Calculated properties

gallium antimonide (GaSb) / LDA / atomic volume 27.8 Å3/atom
tetragonal LuCr$_4$Al$_8$ (space group I4/mmm, No. 139), at 4 GPa / GGA-PBEsol / atomic volume 14.4 Å3/atom
monoclinic HfTiMo$_2$Si$_4$ (space group Pm, No. 6) / GGA-PBEsol / atomic volume 14.7 Å3/atom
wurtzite cuprous iodide, +1.6% uniaxial strain along [0001] / WC / atomic volume 26.9 Å3/atom; vs experiment: unstrained CuI (P63mc): volume 28.51 Å³/atom (diffraction)
tetragonal niobium arsenide (NbAs) (space group I4$_1$md, No. 109), +1.5% biaxial strain in the (100) plane / GGA-PBE / atomic volume 18.0 Å3/atom; vs experiment: unstrained NbAs (I41md): volume 17.39 Å³/atom (diffraction)
cubic Pt$_3$Al (space group Pm$\bar{3}$m, No. 221) / PET-OMat-S (machine-learned potential) / atomic volume 15.0 Å3/atom
monoclinic In$_2$PAs (space group Cm, No. 8) / GGA-PBE / atomic volume 28.0 Å3/atom
IrMn (space group P4/mmm), -1.5% uniaxial strain along [110] / MACE-MPA-0 (machine-learned potential) / atomic volume 13.5 Å3/atom; vs experiment: unstrained IrMn (P4/mmm): volume 13.53 Å³/atom (diffraction)
monoclinic Al$_4$PAsSb$_2$ (space group Cm, No. 8) / GGA-PBEsol / atomic volume 25.2 Å3/atom
zinc-blende InP (space group F-43m), +1% biaxial strain in the (001) plane / GFN1-xTB (tight binding) / atomic volume 26.9 Å3/atom; vs experiment: unstrained InP (F-43m): volume 25.03 Å³/atom (diffraction)
cubic FeIr$_3$ (space group Pm$\bar{3}$m, No. 221) / GGA-PBE (remark: not the ground state) / atomic volume 14.0 Å3/atom
xifengite (Fe$_5$Si$_3$) / vdW-DF-C09 / atomic volume 11.1 Å3/atom; vs experiment: volume 11.58 Å³/atom (diffraction)
SnGeSiN4 (space group Pm), -1% biaxial strain in the (001) plane / PET-OMAD-S (machine-learned potential) / atomic volume 12.9 Å3/atom
tetragonal Sn$_5$MgO$_6$ (space group P4mm, No. 99), +0.75% biaxial strain in the (001) plane / LDA / atomic volume 16.8 Å3/atom
orthorhombic YSc$_2$B$_2$N$_5$ (space group Immm, No. 71) / SevenNet-0 (machine-learned potential) / atomic volume 10.7 Å3/atom
tetragonal LaFeSi (space group I4$_1$md, No. 109) / GGA-PBE / atomic volume 20.8 Å3/atom
trigonal Ga$_2$PAs (space group P3m1, No. 156) / PET-OMat-S (machine-learned potential) / atomic volume 22.3 Å3/atom
trigonal Sn$_2$SSe$_3$ (space group P$\bar{3}$m1, No. 164), -0.5% biaxial strain in the (0001) plane / PBE+D3 / atomic volume 25.8 Å3/atom
CsInMoWO8 (space group P3m1) / RPBE / atomic volume 23.3 Å3/atom
CdIn2Se4 (space group I-42m) / PBEsol+D3(BJ) / atomic volume 26.5 Å3/atom
Mo2S3Se (space group P3m1), +2.4% uniaxial strain along [1-100] / LDA / atomic volume 17.8 Å3/atom
B3P2As (space group P3m1) / GFN1-xTB (tight binding) / atomic volume 12.3 Å3/atom
tetragonal Sr$_2$TiNbO$_6$ (space group P4/mmm, No. 123) / PET-MAD-S 1.6 (machine-learned potential) / atomic volume 12.6 Å3/atom
Na2Au (space group I4/mcm) / MACE-MPA-0 (machine-learned potential) / atomic volume 26.0 Å3/atom; vs experiment: volume 25.31 Å³/atom (diffraction)